ordered Si₀.₅Ge₀.₅ (0001) (R-3m) (6.5 Å thick hydrogen-passivated film) was studied in LDA, where its theoretical band gap E_g equals 1.22 eV. Experimentally, Si0.5Ge0.5 (alloy, amorphous) has an optical gap of 1.43 eV (film, hydrogenated a-Si,Ge:H, about 50 at.% Ge, magnetron sputtered, Tauc plot).
CaSrPBr (110) (P4/mmm) (thickness t = 6.1 Å) was studied in SevenNet-0 (machine-learned potential), where its γ_surf equals 0.30 J m-2.
The neutral V(Te) defect (next to 1 Bi and 2 Sb) in a sheet of BiSbSeTe₂ (supercell size: 20 atoms) was studied in PBEsol (remark: doubtful), where its EA equals 4.31 eV.
Within HSE06@PBE, 3C-AlN (110) (thickness t = 7.8 Å) is found to have a theoretical smallest direct gap of 3.955 eV. Experiment gives AlN (F-43m) a smallest direct gap of 5.93 eV (film, spectroscopic ellipsometry).
Within SevenNet-0 (machine-learned potential), AgO₄I (001) (I4₁/a) (thickness t = 11.7 Å) is found to have a γ_surf of 0.09 J m-2.
Within r2SCAN, α-GeTe (11-20) (thickness t = 12.5 Å) (remark: doubtful: it includes the strain energy of another functional's geometry) is found to have a γ_surf of 0.21 J m-2.
The (100) surface of HfO2 (P42/nmc) (5.3 Å film) was studied in MS2, where its ionisation energy equals 4.78 eV.
The Bi(Te) defect in MnTe₂ (Pa-3) (sublattice concentration 1/16) was studied in r2SCAN (remark: not the ground state), where its near-Fermi-level density of states (DOS, window half-width ≈ 0.4 eV) equals 0.437 states/eV per atom, its spin polarisation in the vicinity of the Fermi level equals 11.29 %, its net spin magnetisation per cell equals 26.96 μ_B and its largest on-site spin moment equals 3.797 μ_B.
Within LDA, SnTiBa₂O₆ (Fm-3m) is found to have a mean atomic volume of 13.0 A^3/atom.
The (001) surface of rock-salt MgS (Fm-3m) (10.4 Å film) was studied in SCAN, where its EA equals 2.29 eV.
The neutral V(Zn) defect in zinc-blende ZnO (supercell size: 32 atoms) was studied in LDA (remark: doubtful: the moment doesn't fit the electron count, so bands are partly filled on this k-mesh), where its net spin magnetisation per cell equals 0.892 μ_B and its largest on-site spin moment equals 0.142 μ_B.
W₂VSi₆ (010) (Immm) (thickness t = 7.8 Å) was studied in PBE (remark: doubtful: it includes the strain energy of another functional's geometry), where its γ_surf equals 2.40 J m-2.
Within PBE+D3, the (010) surface of Ga2AlSb3 (Imm2) (13.0 Å film) is found to have an ionisation energy of 4.59 eV.
Within PBE, a (100) slab of PtMo (~9 Å thick ({0001} of the parent hexagonal lattice)) is found to have a theoretical band gap E_g of 0.00 eV.
chalcopyrite-type SnZnSb₂ (110) (thickness t = 6.7 Å) was studied in PBEsol, where its work function Φ equals 4.72 eV.
Within PBEsol, the Bi(Zr) defect in ordered Hf₀.₅Zr₀.₅N (P-3m1) (sublattice concentration 1/8) (remark: doubtful: it includes the strain energy of another functional's geometry) is found to have a substitution energy of 7.20 eV.
The (001) surface of PdNiSi2 (P21/m) (11.9 Å film) was studied in PBE, where its work function Φ equals 4.57 eV.
anatase (TiO₂) was studied in HSE06, where its theoretical band gap E_g equals 3.57 eV. Measurements on it find a band gap of 3.21 eV (anatase).
Within SevenNet-0 (machine-learned potential), ordered In₀.₆Al₀.₄As (Imm2) is found to have a G_Hill of 22.15 GPa, an isotropic Young's modulus in the Voigt–Reuss–Hill (VRH) scheme of 57.88 GPa, a Poisson's ratio (Hill) of 0.307, a Vickers hardness (empirical model) of 3.344 GPa, a v_L (polycrystal) of 4.088 km/s and an aggregate shear-wave velocity V_S of 2.158 km/s.
A (100) slab of Al₃Ta (about 8 Å thick, with indium in place of the outermost aluminum) was studied in PBE, where its nearest-neighbor distance averaged over all atoms equals 2.769 angstrom, its vertical distance between the top and bottom atoms equals 6.668 angstrom and its shortest interatomic distance between a substituted site and the remainder of the film equals 2.860 angstrom.
The Mg(Sc) defect in AlGa₂ScO₆ (R3) (sublattice concentration 1/4) was studied in PBE, where its theoretical largest E_g near the Fermi energy equals 3.819 eV and its theoretical HOMO-LUMO gap equals 0.000 eV.
The (110) surface of MgO (F-43m) (8.2 Å film) was studied in PBEsol, where its ionisation energy equals 5.49 eV. Measurements on MgO (Fm-3m) find an ionisation energy of 6.7 eV (MIES).
Within PBE, GeSi2 (C2/m) is found to have a theoretical band gap E_g of 0.50 eV.
Ga₂S₃ (100) (Imm2) (thickness t = 7.3 Å) was studied in LDA, where its ionisation energy equals 6.53 eV.
L12 Ni₃Ti (111) (Pm-3m) (thickness t = 8.2 Å) was studied in LDA (remark: doubtful), where its work function Φ equals 5.23 eV.
A neutral Ba-on-Sr antisite (next to 4 Ba and 4 Sr) in BaSr3 (Fm-3m) (32-atom cell) was studied in r2SCAN+SOC, where its near-Fermi-level density of states (DOS, window half-width ≈ 0.4 eV) equals 1.403 states/eV per atom.
Within PET-MAD-S 1.6 (machine-learned potential), FeB-type TiSi (100) (thickness t = 13.1 Å) is found to have a γ_surf of 2.66 J m-2.
ordered TiPtGe₀.₅Si₀.₅ (R3m) was studied in AM05, where its average electron effective mass equals 0.55 m0.
Within HSE06@PBE, the (001) surface of LiAlO2 (P41212) (6.3 Å film) is found to have an EA of 2.17 eV.
Nb₂CSb MAX phase (11-20) (P6₃/mmc) (thickness t = 5.0 Å) was studied in PBEsol, where its near-Fermi-level density of states (DOS, window half-width ≈ 0.2 eV) equals 0.693 states/eV per atom.
Within LDA, the neutral Oᵢ defect in ZnCu₂Zr₃ (Fd-3m) (supercell size: 24 atoms) is found to have a near-Fermi-level density of states (DOS, window half-width ≈ 0.4 eV) of 0.943 states/eV per atom.
NiSi (010) (Pmmn) (thickness t = 9.8 Å) was studied in LDA, where its work function Φ equals 4.92 eV. In experiments on NiSi (Pnma), the work function is 4.82 eV.